Simulation summary

crystal  space group  functional  remark  ΔEf [eV atom⁻¹]  measured
rhombohedral indium oxide  -  PBE+D3  -  -1.58  formation enthalpy = -1.9193 eV/atom (α, 298 K)
Ta4Co7Ge6  Im-3m  PBE  -  -0.28  -
CSi5  Imm2  LDA  -  0.13  -
ordered In0.25Al0.75Sb  #6  revPBE  doubtful: it includes the strain energy of another functional's geometry  -0.16  -
TiMoN2  P-3m1  PET-MAD-S 1.6 (machine-learned potential)  -  -1.15  -
ordered Ga1.5In0.5O3  #8  PBEsol  -  -1.79  -
Ga3As2Sb  Imm2  PET-OMAD-S (machine-learned potential)  -  -0.24  -
platinum diantimonide  #164  PBEsol  -  -0.35  PtSb2 (Pa-3): formation enthalpy = -161 kJ/mol (at 298 K, by direct synthesis calorimetry)
ordered Mg0.5Cd0.5Sn0.5Ge0.5O3  #146  PBE  doubtful: it includes the strain energy of another functional's geometry  -1.68  -
PbSi7C8  #6  r2SCAN  -  -0.03  -
MnFe4  R-3m  PBE  doubtful  0.26  -
MgRuP2  #160  revPBE  doubtful: it includes the strain energy of another functional's geometry  -0.07  -
Ir3Ag2Cu  #156  PBE  -  0.20  -
ordered Hf0.5Zr0.25Ti0.25O2  #38  SevenNet-l3i5 (machine-learned potential)  -  -3.28  -
LiCdF3  #221  LDA  -  -2.47  -
TaWMo2Se8  #187  LDA  doubtful: it includes the strain energy of another functional's geometry  -0.71  -
YIn2N3  #164  PET-MAD-S 1.6 (machine-learned potential)  -  -0.65  -
K3ScI6  #225  PET-OMat-S (machine-learned potential)  -  -1.44  -
PbTiN2  P-6m2  PBE  -  0.21  -
LaScIr4  #216  PET-OMat-S (machine-learned potential)  -  -0.68  -
scandium aluminate  #161  PBEsol  -  -3.36  -
Co3Pt3PdZn  #99  AM05  doubtful: it includes the strain energy of another functional's geometry  -0.16  -
CdCu2O3  #156  PBE  -  -0.52  -
In4Se3S  P3m1  r²SCAN+D4  -  -0.68  -